{"compound": "zincblende CuBr", "observed": "highest zone-centre phonon 135 cm⁻¹ (77 K, inelastic neutron scattering)", "method": "DFT (r2SCAN)", "remark": "without LO-TO splitting", "top zone-centre optical mode [1/cm]": 137}
{"compound": "Ir2Si", "space_group": "P63/mmc", "method": "DFT-PBEsol", "remark": "without LO-TO splitting", "top zone-centre optical mode [1/cm]": 366}
{"compound": "Cd₂SO₄", "space_group": "P2/c", "method": "SevenNet-l3i5 (machine-learned potential)", "remark": "doubtful: it relaxed to a cell whose proportions differ from the given one's by over 8%; without LO-TO splitting", "top zone-centre optical mode [1/cm]": 1030}
{"compound": "Ge5Si", "space_group": "P3m1", "system": "+1% biaxial strain in the (0001) plane", "method": "PET-MAD-S 1.6 (machine-learned potential)", "remark": "without LO-TO splitting", "top zone-centre optical mode [1/cm]": 386}
{"compound": "Pb2ScTaO6", "space_group": "P4/mmm", "system": "on the lattice of Ba2ScTaO6", "observed": "unstrained Pb2ScTaO6 (Fm-3m): highest zone-centre phonon 823 cm⁻¹ (single crystal, Raman scattering)", "method": "DFT (LDA)", "remark": "without LO-TO splitting", "top zone-centre optical mode [1/cm]": 730}
{"compound": "α-B", "space_group": "R3̄m", "system": "+1.5% strain applied along the [11̄00] axis", "method": "DFT-PBEsol", "remark": "without LO-TO splitting", "top zone-centre optical mode [1/cm]": 1176}
{"compound": "NiSi", "space_group": "Pmmn", "observed": "NiSi (Pnma): highest zone-centre phonon 398 cm⁻¹ (film, Raman scattering at room temperature)", "method": "DFT (r2SCAN)", "remark": "without LO-TO splitting", "top zone-centre optical mode [1/cm]": 421}
{"compound": "B2 RuAl", "space_group": "Pm3̄m", "method": "DFT (r2SCAN)", "remark": "without LO-TO splitting", "top zone-centre optical mode [1/cm]": 325}
{"compound": "Ti2Sn3O10", "space_group": "P42/mnm", "method": "DFT-PBE", "remark": "without LO-TO splitting", "top zone-centre optical mode [1/cm]": 729}
{"compound": "AlSb", "space_group": "F4̄3m", "system": "(001)-plane biaxial strain: -3.6%, cell clamped out of plane", "observed": "unstrained AlSb (F-43m): highest zone-centre phonon 319 cm⁻¹ (infrared reststrahlen reflectivity)", "method": "DFT (r2SCAN)", "remark": "without LO-TO splitting", "top zone-centre optical mode [1/cm]": 346}
{"compound": "W₂MoHfSi₅", "space_group": "Cm", "method": "PET-MAD-S 1.6 (machine-learned potential)", "remark": "without LO-TO splitting", "top zone-centre optical mode [1/cm]": 407}
{"compound": "CSi₃", "space_group": "R3m", "method": "GFN1-xTB (tight binding)", "remark": "doubtful: it relaxed to a cell whose proportions differ from the given one's by over 8%; without LO-TO splitting", "top zone-centre optical mode [1/cm]": 636}
{"compound": "SiSe₂", "space_group": "P3₁21", "observed": "SiSe2 (bulk chain structure of edge-sharing tetrahedra, Ibam): highest zone-centre phonon 515 cm⁻¹ (Raman)", "method": "PET-OMat-S+D3(BJ) (machine-learned potential)", "remark": "without LO-TO splitting", "top zone-centre optical mode [1/cm]": 432}
{"compound": "demicheleite-(Br) (BiSBr)", "observed": "highest zone-centre phonon 287 cm⁻¹ (at room temperature, by Raman spectroscopy, on crystals)", "method": "rVV10", "remark": "without LO-TO splitting", "top zone-centre optical mode [1/cm]": 272}
{"compound": "beta-NiZn", "space_group": "Pm3̄m", "method": "PET-OMat-S (machine-learned potential)", "remark": "without LO-TO splitting", "top zone-centre optical mode [1/cm]": 238}
{"compound": "KAgGeF₆", "space_group": "F4̄3m", "system": "cell parameters taken from KAgSiF₆", "method": "DFT-PBE", "remark": "without LO-TO splitting", "top zone-centre optical mode [1/cm]": 583}
{"compound": "Ga2PAs", "space_group": "P3m1", "system": "-1% biaxial strain in the (10-10) plane", "method": "DFT-PBEsol", "remark": "without LO-TO splitting", "top zone-centre optical mode [1/cm]": 359}
{"compound": "TiHfSi", "space_group": "P6₃/mmc", "method": "PET-MAD-S 1.6 (machine-learned potential)", "remark": "without LO-TO splitting", "top zone-centre optical mode [1/cm]": 323}
{"compound": "2H-GaS", "system": "biaxial ε∥ = -0.75%, (0001) plane", "observed": "unstrained GaS (β, P63/mmc): highest zone-centre phonon 360.7 cm⁻¹ (293 K, A1g, Raman-active modes, Raman scattering)", "method": "DFT (LDA)", "remark": "without LO-TO splitting", "top zone-centre optical mode [1/cm]": 374}
{"compound": "zincblende CdTe", "system": "-1.6% strain applied along the [001] axis", "observed": "unstrained CdTe (F-43m): highest zone-centre phonon 141 cm⁻¹ (Raman scattering)", "method": "PW91", "remark": "without LO-TO splitting", "top zone-centre optical mode [1/cm]": 144}
{"compound": "TiCoAl2", "space_group": "P3m1", "method": "DFT-PBE", "remark": "without LO-TO splitting", "top zone-centre optical mode [1/cm]": 332}
{"compound": "C15 YIr2", "space_group": "Fd-3m", "method": "DFT (r2SCAN)", "remark": "without LO-TO splitting", "top zone-centre optical mode [1/cm]": 221}
{"compound": "ordered GaP₀.₅Sb₀.₅", "space_group": "P3m1", "method": "PET-MAD-S 1.6 (machine-learned potential)", "remark": "without LO-TO splitting", "top zone-centre optical mode [1/cm]": 342}
{"compound": "LaCuOS", "space_group": "P4/nmm", "method": "DFT-PBEsol", "remark": "without LO-TO splitting", "top zone-centre optical mode [1/cm]": 464}